Calculated properties

Compound; Space group; Case; Functional; Remark; Theoretical bandgap [eV]; measured
anatase-type zirconium(IV) oxide; -; -; r2SCAN meta-GGA; -; 4.48; ZrO2 (phase not stated): band gap 5.8 eV
LiBaBi; P-62m, No. 189; uniaxially strained by -1% along [0001]; DFT (PBEsol); -; 0.43; -
CuBiSeCl2; Cmcm, No. 63; -; rev-vdW-DF2; -; 0.72; CuBiSeCl2 (Pnma): band gap 1.33 eV (powder, 300 K, diffuse reflectance)
LaYPt4Si4; P4mm; -; DFT-LDA; -; 0.00; -
LaCuNCl; R3m; at 6 GPa; HSEsol; -; 3.14; -
α-tungstia; P4/nmm, No. 129; -; PBE0@PBE; doubtful: the k-mesh, or the interpolation on it, may be too coarse; 2.80; WO3 (monoclinic, P21/c): band gap 2.8 eV
LiBiSbCl; R3m; at 1 GPa; PBE+D3(BJ); -; 0.62; -
CoPtPdRu; Pmmm, No. 47; at the lattice parameters of CoPtPdNi; DFT (PBE); -; 0.00; -
tetragonal strontium hafnium oxide; I4/mcm, No. 140; -; DFT (PBE); -; 4.29; SrHfO3 (cubic perovskite, Pm-3m): band gap 6.1 eV
Cd2SeTe; -; freestanding sheet; DFT (PBE); -; 0.00; -
InAl2N3; Cm, No. 8; -; HSE06@PBE; -; 2.80; -
Ba2TiSnO6; P4/mmm; -; HSEsol; -; 3.87; -
Ga2O3; R-3; +2.4% uniaxial strain along [0001], other dimensions held; PBE0@PBE; -; 4.95; unstrained Ga2O3 (C2/m): band gap 4.9 eV (direct)
MgGeO3 (magnesium metagermanate); Cm, No. 8; -; r2SCAN meta-GGA; -; 0.86; MgGeO3 (Pbca): optical gap 5.68 eV (polycrystal, 295 K, diffuse reflectance)
ZrHf3O8; C222; +1% biaxial strain in the (010) plane; DFT (PBE); -; 4.18; -
InGaBP3; Cm; -; HSE06@PBE; -; 0.94; -
zinc blende gallium monoarsenide; F-43m, No. 216; under biaxial strain of +2% in the (110) plane; HSE06@PBE; -; 0.83; unstrained GaAs (zincblende, F-43m): band gap 1.4 eV
Cs2SnI6 (dicesium tin hexaiodide); Fm-3m, No. 225; -; PBE+D3; -; 0.26; -
Al4PSbAs2; I-4; +2.4% biaxial strain in the (001) plane, other dimensions held; PBE0; -; 2.37; -
SnGeTi2O8; P3, No. 143; -; HSEsol; -; 5.39; -
YGe2TaO6; Fm-3m; -; PBE0@PBE; -; 3.42; -
BiSbTe3; R3m, No. 160; -; DFT-LDA; doubtful: the gap is so narrow that the bands may be crossed or inverted; 0.03; -
OsRh3B8; Amm2, No. 38; under biaxial strain of -2.4% in the (001) plane; DFT (PBE); -; 0.00; -
h-boron nitride; -; -; GW (G0W0@PBE); -; 4.86; band gap 5.9 eV (hexagonal)